crystal  symmetry  system  theory  remark  result  expt.
cubic Mo2 O4 Zn1  Fd-3m, cubic  -  r2SCAN+U  -  formation energy per atom -1.88 eV/atom  -
tetragonal ordered In0.5Al0.5Bi  I-42d, tetragonal  -  r2SCAN+rVV10  -  shear modulus μ 21 GPa; E 54 GPa  -
cubic Mg1 O8 Ti4  F-43m, cubic  -  PBEsol+DMFT at 600 K  -  minimum of the magnetic-ion character at the VBM and at the CBM (DMFT, 0 if gapless or if the gap is set by a wide band) 0.00 %  -
La2Co2O3Te2  I4/mmm  (107) surface  DFT-r2SCAN  -  specific surface energy 0.62 J/m^2  -
α-rubidium azide  I4/mcm, tetragonal  -  DFT-HSE06  -  computed minimum direct band gap 5.60 eV; computed E_g^SOC 5.60 eV  -
tetragonal Bi1 In2 Se1(100)  I41/amd, tetragonal  -  r2SCAN+rVV10  -  work function φ 4.20 eV  -
monoclinic ordered Mg0.8Zn0.2O  C2/m, monoclinic  -  G0W0@r2SCAN  -  computed difference between the direct and fundamental G0W0 band gaps without excitonic effects 0.54 eV  -
Co21Sn2B6  Fm-3m  -  DFT-r2SCAN  -  average volume per atom 10.0 A^3/atom  -
cubic Mn1 Ti3  Fm-3m, cubic  -  DFT-r2SCAN  -  computed bandgap 0.00 eV  -
trigonal Ba1 F6 Ni2  P-31m, trigonal  -  r2SCAN+U  -  formation energy per atom -2.93 eV/atom  -
orthorhombic Fe3 Pt3 Ti2(110)  Pmmm, orthorhombic  -  DFT-r2SCAN  -  specific surface energy 2.30 J/m^2  -
hexagonal Al3 C5 Zr3  P63/mmc, hexagonal  -  DFT-r2SCAN  -  formation energy per atom -0.69 eV/atom  -
tetragonal Al3 Cu1 P2 Se2  P-4m2, tetragonal  -  r2SCAN+rVV10  -  crystal density 3.62 g/cm3; energy relative to the most stable decomposition products 6 meV/atom; cohesion energy 4.21 eV/atom  -
CaIn3  Pm-3m  (111) surface  DFT-r2SCAN  -  work function φ 3.66 eV  -
tetragonal B2 Co1 Ir5 Mg2  P4/mbm, tetragonal  -  DFT-r2SCAN  -  crystal density 14.17 g/cm3; energy relative to the most stable decomposition products -35 meV/atom; cohesion energy 6.03 eV/atom; DOS(E_F) 0.35 per eV per atom  -
Ag2CdGeO4  I-4  -  DFT-r2SCAN  -  net spin moment 0.00 μ_B/atom  -
L12 Ni3Ge  Pm-3m  -  DFT-r2SCAN  -  shear modulus μ 99 GPa; E 256 GPa  -
monoclinic Be1 Cs2 O2(11-1)  P21/c, monoclinic  -  DFT-r2SCAN  -  specific surface energy 0.26 J/m^2  -
tetragonal As1 Be1 Li1  P4/nmm, tetragonal  -  DFT-HSE06  -  computed bandgap 1.58 eV  -
LaUN2  R-3m  -  DFT-r2SCAN  -  largest site-resolved magnetic moment 1.25 μB; volume magnetization μ_0M 0.00 T; magnitude of the spin polarization at the Fermi level 0.00 %; FM stabilisation energy against the most favourable competing order -19 meV per magnetic atom  -
C6H5OF  P21  -  HSE06+D3  -  net spin moment 0.00 μ_B/atom  -
A15 Mo3Os  Pm-3n, cubic  -  DFT-r2SCAN  -  average volume per atom 15.3 A^3/atom  volume = 15.33 Å³/atom (diffraction)
Li2BeCl4  Pnma  -  diffusion Monte Carlo on cohesion (with LDA's fixed nodes, against r2SCAN)  -  DMC correction to the cohesive energy 0.00 eV/atom  -
Ti3TaC4  Pm-3m  -  the RPA on formation and cohesion (on r2SCAN's orbitals)  -  RPA atomization energy per atom 7.20 eV/atom  -
rhombohedral F6 K4 Mn1  R-3c, rhombohedral  -  derived from the RPA on the spins' coupling (on r2SCAN+U's orbitals)  too small to rank the orders  RPA stabilization energy of the lowest antiferro- or ferrimagnetic order over FM 0.0 meV per magnetic atom  -
InAlO3  P63/mmc  gap: G0W0, wavelength: 589, thickness: 500  r2SCAN with independent particles and G0W0's gap  -  polarization anisotropy of the absorption onset 0.66 eV; optical absorption coefficient α at 589 nm 0.00 per μm; maximum theoretical power conversion efficiency (PCE) of a solar absorber layer 500 nm thick 0.0 %; IPA optical dielectric constant 3.25; ν_d 57.4  -
orthorhombic Ba1 Sn1  Cmcm, orthorhombic  -  DFT-r2SCAN  -  computed bandgap 0.00 eV  -
half-Heusler MgCuBi  -  -  DFT-r2SCAN  -  B_0 64 GPa  -
rhombohedral ordered Ga0.5Al0.5Sb  R3m, rhombohedral  -  HSEsol  -  computed minimum direct band gap 1.04 eV; computed E_g^SOC 0.81 eV; crystal density 4.97 g/cm3; energy relative to the most stable decomposition products 3 meV/atom  -
NaCl-type baria  -  -  AFQMC on cohesion (with the RPA's size correction)  -  atomisation energy per atom calculated with AFQMC 5.12 eV/atom; correlation fraction of the cohesive energy (E_coh^corr/E_coh) 40.4 %  cohesive energy = 5.15 eV per atom (from formation heats)
monoclinic B1 Rb3 S3(100)  P21/c, monoclinic  -  r2SCAN+rVV10  -  specific surface energy 0.25 J/m^2  -
tetragonal Li6 N4 Os1  P42/nmc, tetragonal  -  DFT-PBEsol  -  computed bandgap 0.00 eV  -